Computed values

Within DFT-r2SCAN, Mn$_{3}$Pd$_{3}$SiGe$_{2}$ in #189 is found to have a net magnetic moment μ of 1.22 μB/atom.

Within rev-vdW-DF2, MnFeTe2 in P-4m2 is found to have a net magnetic moment μ of 0.95 μB/atom.

When MnSi (P213) is measured, the saturation moment per atom is 0.2 μB (B20, spontaneous moment per Mn; helimagnetic in zero field). B20 MnSi in P213 was studied in DFT-r2SCAN, where its net magnetic moment μ equals 0.98 μB/atom.

A (110)-oriented film of CoNiAl$_{2}$ (thickness of about 10 Å, with substitution of the outermost Al by Mn) was studied in DFT-PBEsol, where its net magnetic moment μ equals 0.89 μB/atom.

Measurements on VCo2Sn (Fm-3m) find a saturation moment per atom of 0.302 μB (L2_1 Heusler). Within WC, VCo$_{2}$Sn in #225 (remark: doubtful: the smearing may have much effect on the result) is found to have a net magnetic moment μ of 0.73 μB/atom.

Within r2SCAN+rVV10, a two-dimensional crystal of NiBr$_{2}$ in #166 (N = 3 layers) is found to have a net magnetic moment μ of 0.67 μB/atom.

A (110) film of TiZn (about 9 Å thick, with Al for the outermost Zn) was studied in DFT-PBE, where its net magnetic moment μ equals 0.18 μB/atom.

Measurements on FeCl2 (R-3m) find a saturation moment per atom of 1.467 μB (single crystal, in a saturating field, 4.2 K, saturation magnetisation above the metamagnetic transition). FeCl2 in R-3m was studied in rev-vdW-DF2, where its net magnetic moment μ equals 1.33 μB/atom.

Within DFT (LDA), CuInSnO$_{4}$ in #74 is found to have a net magnetic moment μ of 0.03 μB/atom.

Cu2AlInF8 in Immm was studied in DFT-PBE, where its net magnetic moment μ equals 0.01 μB/atom.

the (100) CsCuCl$_{2}$Br surface in #63 (film thickness 14.5 Å) was studied in DFT-PBEsol, where its net magnetic moment μ equals 0.20 μB/atom.

Within DFT-r2SCAN, the (010) TiTa$_{2}$NbO$_{8}$ surface in #44 (film thickness 6.9 Å) (remark: doubtful) is found to have a net magnetic moment μ of 0.07 μB/atom.

The (100) surface of CuMnAs in P4/nmm (8.9 Å film) was studied in DFT-PBE (remark: not the ground state), where its net magnetic moment μ equals 1.05 μB/atom.

Within WC, a two-dimensional crystal of CrBr$_{3}$ is found to have a net magnetic moment μ of 0.75 μB/atom.

In the lab, Fe0.75Co0.25 (alloy, Im-3m) shows a saturation moment per atom of 2.45 μB (magnetization). Within DFT-PBE, Fe$_{3}$Co in #65 is found to have a net magnetic moment μ of 2.31 μB/atom.

The (0001) surface of D019 WCo3 in P63/mmc (6.1 Å film) was studied in DFT-PBEsol, where its net magnetic moment μ equals 0.40 μB/atom.

ThCo$_{2}$As$_{2}$ in #129 was studied in DFT-r2SCAN, where its net magnetic moment μ equals 0.13 μB/atom.

RhCo$_{2}$Ni$_{2}$ in #71 was studied in r2SCAN+rVV10, where its net magnetic moment μ equals 1.21 μB/atom.

Within DFT-PBE, Zn$_{2}$CdMn$_{3}$Te$_{6}$ in #149 (remark: not the ground state) is found to have a net magnetic moment μ of 1.14 μB/atom.

Within DFT-r2SCAN, SrEuSi$_{4}$ in #119 is found to have a net magnetic moment μ of 1.15 μB/atom.

the (11$\bar{2}$0) NaCrSe$_{2}$ surface in #166 (film thickness 5.5 Å) was studied in DFT (LDA), where its net magnetic moment μ equals 0.75 μB/atom.

the (100) CoCu surface in #12 (film thickness 14.4 Å) was studied in DFT-PBE, where its net magnetic moment μ equals 0.83 μB/atom.

Within PBEsol+U, the (100) TiRuO$_{4}$ surface in #65 (film thickness 9.7 Å) is found to have a net magnetic moment μ of 0.10 μB/atom.

the (110) Heusler MnRh$_{2}$Ge surface in #225 (film thickness 4.3 Å) was studied in PW91, where its net magnetic moment μ equals 1.12 μB/atom.

Experiment gives FeNi3 (Pm-3m) a saturation moment per atom of 1.2 μB (Cu3Au type, ordered, approximate). Within DFT-r2SCAN, awaruite (FeNi$_{3}$) is found to have a net magnetic moment μ of 1.32 μB/atom.

the (001) Cr3S4-type FeTi$_{2}$S$_{4}$ surface (film thickness 10.5 Å) was studied in DFT-PBE, where its net magnetic moment μ equals 0.39 μB/atom.

Within DFT-PBEsol, the (010) TiVO$_{4}$ surface in #7 (film thickness 9.1 Å) is found to have a net magnetic moment μ of 0.17 μB/atom.

hexagonal MnNiGe in P63/mmc was studied in DFT-PBE, where its net magnetic moment μ equals 0.96 μB/atom.

Within HSE03, the (001) surface of Mn2ZnS3 in Immm (16.0 Å film) (remark: not the ground state) is found to have a net magnetic moment μ of 1.66 μB/atom.

the (110) B2 CoTi surface in #221 (film thickness 6.3 Å) was studied in vdW-DF2, where its net magnetic moment μ equals 0.05 μB/atom.

Within DFT-PBE, a (001)-oriented film of GdN (thickness of about 12 Å, with substitution of the outermost Gd by Y) is found to have a net magnetic moment μ of 2.10 μB/atom.

CoAg in #187 was studied in DFT (LDA), where its net magnetic moment μ equals 0.83 μB/atom.